Task: estimate the sX-LDA result for Xe in P63/mmc (at 1.5 GPa).
Answer: volume 44.3 Å³ per atom

Q: What does HSE06 give for Zn2ScGa3O8 in R-3m?
A: The volume is 10.7 Å³ per atom.

Task: estimate the r²SCAN result for trigonal Cl6KMgP in P312, No. 149 (under biaxial strain of +3.6% in the (10-10) plane).
Answer: volume 28.6 Å³ per atom

Q: What does r2SCAN+SOC give for SnGeS4 in P21?
A: The volume is 27.4 Å³ per atom.

Q: What does HSE06 give for tetragonal SeZr in P4/nmm, No. 129?
A: The volume is 20.4 Å³ per atom.

Q: What does HSE06 give for tetragonal BF4Ga in I-42m, No. 121?
A: The volume is 16.2 Å³ per atom.

Q: What does LDA+SOC give for Ti2Cd in I4/mmm?
A: The volume is 16.9 Å³ per atom.
In experiments on it, the volume is 18.36 Å³/atom (diffraction).

Task: estimate the r2SCAN+D3(BJ)-ATM result for Al4CO4 in Cmc21 (+1% biaxial strain in the (001) plane).
Answer: volume 12.4 Å³ per atom
As measured, unstrained Al4CO4 (Cmc21) has a volume of 12.46 Å³/atom (diffraction).

Task: estimate the HSE06+D3(BJ) result for monoclinic Br2HfSe2 in C2/m, No. 12.
Answer: volume 25.8 Å³ per atom

Task: estimate the r2SCAN+SOC result for cubic AgAuMg2 in Fm-3m, No. 225.
Answer: volume 17.5 Å³ per atom

Task: estimate the HSE06 result for orthorhombic InO3Sb in Pnma, No. 62.
Answer: volume 13.4 Å³ per atom

Task: estimate the r²SCAN result for rhombohedral ordered BeCd0.5Zn0.5Se2 in R3m, No. 160.
Answer: volume 21.3 Å³ per atom